DFT results

DFT (r2SCAN) gives tetragonal Sr2Cr3As2O2 (No. 139) (ferromagnetic) a DOS near EF (about ±0.4 eV) of 0.350 states/eV per atom, a spin polarization near EF of -22.41 % and a largest local magnetic moment (spin contribution) of 3.378 Bohr magnetons. In experiments on Sr2Cr3As2O2 (I4/mmm), the ordered moment is 3.1 μB (for Cr, 4 K, neutron powder diffraction). DFT-LDA gives YNiIn (P63/mmc) (remark: doubtful: it includes the strain energy of another functional's geometry) an energy relative to the P-62m phase of 114.6 meV atom⁻¹. DFT (r2SCAN) gives ScTaCoSi2 (C2/m) (at 4 GPa) a calculated electronic band gap of 0.00 eV. hybrid DFT (HSE06) predicts that orthorhombic SrCu2O3 (No. 65) has a DOS near EF (about ±0.2 eV) of 0.216 states/eV per atom. PET-MAD-S 1.6 (machine-learned potential) gives rhombohedral HgCdSTe (No. 160) a VRH shear modulus G of 14.68 GPa, a polycrystalline Young's modulus (Hill) of 39.74 GPa, an elastic stiffness c11 of 68.07 GPa, an elastic stiffness c12 of 33.59 GPa, an elastic stiffness c13 of 31.69 GPa and an elastic stiffness c33 of 78.17 GPa. vdW-DF-cx gives tetragonal Mn2NiIn3 (No. 123) a DOS near EF (about ±0.2 eV) of 0.656 states/eV per atom, a spin polarization near EF of -15.36 % and a largest local magnetic moment (spin contribution) of 3.016 Bohr magnetons. WC gives tetragonal FeCo2Pt (No. 123) a magnetic moment per atom of 1.57 μ_B/atom. PET-OMAD-S (machine-learned potential) predicts that orthorhombic HgZnSeTe (No. 31) (+0.5% strain applied along the [100] axis) has a cell volume per atom of 28.0 Å³ per atom. r2SCAN+D3(BJ) predicts that trigonal W2MoS2Se2Te2 (No. 156) ((0001) biaxial strain, ε = -1.5%) has a lattice parameter a of 3.270 Å, a unit cell dimension c of 20.59 Å, a ρ of 8.197 g/cm³, an average nearest-neighbor distance of 2.545 Å, a shortest W nearest-neighbour distance of 2.429 Å and a longest W–neighbour distance in the first coordination sphere of 2.525 Å. DFT-LDA gives tetragonal carbon dioxide (CO2) (No. 136) (at a pressure of 6 GPa) a cell volume per atom of 9.8 Å³ per atom. Experimentally, CO2 (Pa-3) at ambient pressure has a volume of 14.82 Å³/atom (150 K, diffraction). DFT (PBEsol) gives CuAl2-type dichromium boride (remark: doubtful) a k at 589 nm of 3.893. DFT (r2SCAN) gives CaPb2S3 (I4/mmm) a hole conductivity effective mass (directional harmonic mean) of 0.215 mₑ. SOGGA predicts that rhombohedral SrGeH6 (No. 166) (remark: doubtful: the gap is so narrow that the bands may be inverted) has an electron effective mass m* of 0.26 mₑ. DFT (r2SCAN) gives awaruite (Ni3Fe) ((111) biaxial strain, ε = +1.5%) a DOS near EF (about ±0.2 eV) of 0.586 states/eV per atom, an average band velocity magnitude at EF of 3.806 10⁵ m/s, a spin polarization near EF of -57.00 %, a largest local magnetic moment (spin contribution) of 3.209 Bohr magnetons, an E_strained − E_unstrained of 6.628 meV atom⁻¹ and an average in-plane stress (tensile positive) of 6.367 GPa. Experimentally, unstrained Ni3Fe (Cu3Au type, Pm-3m) has an ordered moment of 2.99 μB (for Fe, ordered state). DFT-LDA predicts that trigonal WReS2Se2 (No. 156) has a DOS near EF (about ±0.2 eV) of 0.633 states/eV per atom. DFT (r2SCAN) gives MgZr3P (Pm-3m) a DOS near EF (about ±0.2 eV) of 0.631 states/eV per atom, a VRH shear modulus G of 55.41 GPa, a polycrystalline Young's modulus (Hill) of 140.0 GPa, an elastic stiffness c11 of 239.7 GPa, an elastic stiffness c12 of 28.24 GPa and an elastic stiffness c44 of 34.86 GPa. DFT (PBEsol) gives orthorhombic Fe8Co3Pt2Ni3 (No. 38) ((100) biaxial strain, ε = -0.8%) a magnetic moment per atom of 1.75 μ_B/atom. PET-MAD-S 1.6 (machine-learned potential) predicts that trigonal Mg4Zn2Se5Te (No. 156) has an elastic stiffness c44 of 15.35 GPa, a Poisson's ratio (Voigt–Reuss–Hill average) of 0.325, a polycrystalline longitudinal sound velocity of 4.298 km s⁻¹, a transverse wave speed cT in a polycrystalline solid of 2.190 km s⁻¹ and a ΘD (elastic) of 246.1 K. DFT (PBEsol) predicts that CuPN2 (I-42d) (+1.6% biaxial strain in the (100) plane) has a cell volume per atom of 9.7 Å³ per atom. Tersoff (force field) predicts that germanium-III ((100) biaxial strain, ε = -1.5%) has a cell volume per atom of 21.3 Å³ per atom. When unstrained Ge (P43212) is measured, the volume is 20.45 Å³/atom (diffraction). SevenNet-0 (machine-learned potential) gives monoclinic MnCoPdAu6 (No. 8) a ΔHf of 0.03 eV per atom. PBEsol+SOC gives tetragonal Bi2VAlO6 (No. 123) a DOS near EF (about ±0.2 eV) of 0.385 states/eV per atom, a largest local magnetic moment (spin contribution) of 1.331 Bohr magnetons and a largest single-atom μ_orb (magnitude) of 0.032 Bohr magnetons. hybrid DFT (HSE06) predicts that trigonal InAl5P2As4 (No. 156) (at a pressure of 1 GPa) has a dilatation ΔV/V of -1.256 %. rev-vdW-DF2 gives tetragonal MgPt4PdSb (No. 123) ((001)-plane biaxial strain: +1.5%, cell clamped out of plane) a DOS near EF (about ±0.2 eV) of 0.398 states/eV per atom.